Calculated properties

With r2SCAN meta-GGA, we obtain for a (107) slab of tetragonal Re2Ta2V (space group I4mm, No. 107) a surface formation energy of 3.4 J m⁻².
Calculations on vacancy-ordered double perovskite cesium tellurium chloride with rev-vdW-DF2 yield a cell volume per atom of 31 A^3/atom. When Cs2TeCl6 (Fm-3m) is measured, the volume is 31.65 Å³/atom (diffraction).
Calculations on monoclinic CoRh3SbSc3Te3Zr (space group Cm, No. 8) (gap: HSE06, wavelength: 450, period: 100, width: 30, height: 150) with r²SCAN with the gap of HSE06, with independent particles yield a Re(ñ) of the film at 450 nm of 4.36 and a k_film(450 nm) of 1.96.
Calculations on monoclinic Ag3Bi2NaNi4O24V6 (space group C2/c, No. 15) (temperature: 200) with Boltzmann equation in r²SCAN+U (remark: without scattering by spins) yield an average lattice thermal conductivity at 200 K from the Boltzmann transport equation with r2SCAN+U of 1.16 W/(m K), a minimum over directions of the lattice thermal conductivity κ_l at 200 K from Boltzmann transport using r2SCAN with a Hubbard U correction of 1.13 W/(m K) and a ratio of maximum to minimum directional lattice thermal conductivity at 200 K from the Boltzmann transport equation with r2SCAN+U of 1.04.
With r2SCAN meta-GGA, we obtain for ScHfB4 (space group P6/mmm) a total magnetic moment per atom of 0.0 Bohr magnetons per atom.
With r²SCAN+rVV10, we obtain for LaSbTe (space group Pnma) a density of 6.87 g/cm³, a decomposition energy ΔE_d (compound minus competing phases) of -97 meV atom⁻¹, a cohesive energy per atom of 4.67 eV per atom and a Fermi-level density of states of 0.05 per eV per atom.
With r²SCAN+rVV10, we obtain for trigonal As2CdMgZn (space group P3m1, No. 156) a phonon frequency with the largest IR intensity of 217 1/cm, an I_IR of the most intense line of 1117 km/mol per formula unit, a summed intensity of all IR-active modes per unit volume of 16.22 km/mol per Å³, a strongest IR peak intensity normalized to the sum of all IR intensities of 64 % and a highest Γ-point phonon frequency without LO–TO splitting of 243 1/cm.
Calculations on tetragonal Al2Cd3MgNa2Te8 (space group P-4, No. 81) with r²SCAN with the gap of HSE06, with independent particles yield a k_film(248 nm) of 1.61 and a Re(ñ) of the film at 248 nm of 2.79.
With DFT (PBEsol), we obtain for ZrMoC2 (space group R-3m) a modulus of rigidity of 199 GPa and an E-modulus of 489 GPa.
With r2SCAN meta-GGA, we obtain for a (110) slab of cubic ThB12 (thorium dodecaboride) (space group Fm-3m, No. 225) a surface formation energy of 2.6 J m⁻².
With DFT (PBEsol), we obtain for hexagonal CNZr2 (space group P63/mmc, No. 194) a total magnetic moment per atom of 0.0 Bohr magnetons per atom.
Calculations on a (01-1) slab of triclinic B4BaLa2O12Th (space group P-1, No. 2) with r2SCAN meta-GGA yield a surface formation energy of 0.7 J m⁻².